{"formula": "In3GaP2As2", "sg": "Cm", "case": "+0.5% uniaxial strain along [010]", "xc": "PBEsol", "E(ε) − E(0) [meV/atom]": 0.160, "σ_uniaxial (tensile > 0) [GPa]": 0.430}
{"formula": "β-Cu₂P₂O₇", "sg": "C2/m, monoclinic", "case": "-0.5% biaxial strain in the (100) plane", "xc": "PBEsol", "remark": "not the ground state", "cell parameter a [Å]": 6.980, "lattice parameter b [Å]": 8.085, "c-axis length [Å]": 4.564, "mass per unit volume [g/cc]": 4.131, "⟨dNN⟩ [Å]": 1.602, "minimum first-shell distance around Cu [Å]": 1.908, "measured": "unstrained Cu2P2O7 (C2/c): density = 4.15 g/cm³"}
{"formula": "Ba₂TiSnO₆", "sg": "Amm2, orthorhombic", "case": "+2.4% uniaxial strain along [100]", "xc": "PBEsol", "longest Sn–X distance (X = first-shell neighbor) [Å]": 2.137, "mean transverse strain ε_trans [%]": -0.709}
{"formula": "KSrZrNbO6", "sg": "P42/mmc", "xc": "LDA", "remark": "doubtful: it includes the strain energy of another functional's geometry", "formation energy per atom [eV/atom]": -3.46}
{"formula": "TiN", "sg": "Fm-3m, cubic", "case": "on the lattice of ZrN", "xc": "PBE", "density of electronic states g(E) within roughly 0.2 eV on either side of the Fermi level [states/eV per atom]": 0.613, "average electron speed at the Fermi level [10⁵ m/s]": 5.264, "Voigt–Reuss–Hill shear modulus [GPa]": 77.15, "isotropic Young's modulus in the Voigt–Reuss–Hill (VRH) scheme [GPa]": 176.1, "elastic tensor component C11 [GPa]": 133.6, "elastic tensor component C12 [GPa]": 56.00, "measured": "unstrained TiN (cubic, Fm-3m): shear modulus = 192 GPa, Young's modulus = 370 GPa"}
{"formula": "perovskite BaZrS₃", "sg": "Pnma, orthorhombic", "case": "+3% biaxial strain in the (100) plane", "xc": "r²SCAN", "lowest zone-center optical phonon frequency (negative if imaginary) [cm^-1]": 41.72}
{"formula": "TiGeSiO₆", "sg": "P2, monoclinic", "case": "-3% biaxial strain in the (001) plane", "xc": "r²SCAN", "calculated bandgap [eV]": 4.79}
{"formula": "SnSF₂", "sg": "P4/mmm, tetragonal", "xc": "AM05", "Debye temperature derived from elastic moduli [K]": 328.8}
{"formula": "SrRu₂NbO₆", "sg": "Fm-3m, cubic", "xc": "SevenNet-0 (machine-learned potential)", "remark": "without LO-TO splitting", "highest-frequency Γ mode without LO–TO splitting [cm^-1]": 736}
{"formula": "La₃TiAl₂O₉", "sg": "P4/mmm, tetragonal", "case": "+1% uniaxial strain along [110]", "xc": "PBE", "cell parameter a [Å]": 3.880, "c-axis length [Å]": 11.56, "mass per unit volume [g/cc]": 6.321, "⟨dNN⟩ [Å]": 2.072, "minimum first-shell distance around La [Å]": 2.704, "longest La–X distance (X = first-shell neighbor) [Å]": 2.788}
{"formula": "HfWO₅", "sg": "Pmn2₁, orthorhombic", "case": "at 5 GPa", "xc": "PBE", "V/N [A^3/atom]": 14.1}
{"formula": "Cu2Te", "sg": "C2/c", "xc": "PBE", "formation energy per atom [eV/atom]": 0.11, "measured": "Cu2Te (phase not stated): formation enthalpy = -10 kcal/mol (298 K)"}
{"formula": "SnSiO4", "sg": "Cmmm", "case": "-1.5% biaxial strain in the (001) plane", "xc": "revTPSS", "remark": "without LO-TO splitting", "highest-frequency Γ mode without LO–TO splitting [cm^-1]": 867}
{"formula": "SnAsSe₃", "case": "2D slab", "xc": "PBE", "electron affinity (EA) [eV]": 4.42}
{"formula": "PbHgSe2", "case": "sheet, +1.5% biaxial strain in its plane", "xc": "LDA", "E(ε) − E(0) [meV/atom]": 3.492, "mean in-plane 2D stress (positive = tensile) [N/m]": 0.973}
{"formula": "ordered Mg₀.₂₅Cd₀.₇₅S₀.₃₇₅Se₀.₆₂₅", "sg": "Cm, monoclinic", "case": "+1% biaxial strain in the (001) plane", "xc": "PBE", "direction-averaged hole mass mh (harmonic mean) [m₀]": 0.355, "E(ε) − E(0) [meV/atom]": 0.965, "average in-plane stress (tensile positive) [GPa]": 0.654}
{"formula": "Nb3Au", "sg": "Pm-3n", "case": "+3% uniaxial strain along [110]", "xc": "PBEsol", "calculated bandgap [eV]": 0.00, "measured": "unstrained Nb3Au (Pm-3n): band gap = 0 eV (a metal, no gap)"}
{"formula": "CsGeBr₃", "sg": "Pm-3m, cubic", "case": "on the lattice of CsSnBr3", "xc": "TASK", "me* [m₀]": 0.22}
{"formula": "MgGeN₂", "sg": "R3m, rhombohedral", "xc": "PET-MAD-S 1.6 (machine-learned potential)", "formation energy per atom [eV/atom]": -0.54}
{"formula": "Si₃C₂", "sg": "Imm2, orthorhombic", "xc": "r2SCAN+rVV10", "remark": "doubtful: it includes the strain energy of another functional's geometry", "formation energy per atom [eV/atom]": 0.47}
{"formula": "La₃FeAl₂O₉", "sg": "P4/mmm, tetragonal", "case": "at 8 GPa", "xc": "LDA", "remark": "doubtful: the k-mesh, or the interpolation on it, may be too coarse", "largest local magnetic moment (spin contribution) [Bohr magnetons]": 2.279}
{"formula": "Zn6STe5", "sg": "Cm", "case": "-1% biaxial strain in the (010) plane", "xc": "PET-MAD-S 1.6+D3(BJ) (machine-learned potential)", "V/N [A^3/atom]": 26.1}
{"formula": "TaAs", "sg": "I4₁md, tetragonal", "xc": "BLYP", "V/N [A^3/atom]": 18.6}
{"formula": "WTiO₄", "sg": "Cmmm, orthorhombic", "xc": "PBEsol", "density of electronic states g(E) within roughly 0.2 eV on either side of the Fermi level [states/eV per atom]": 0.590}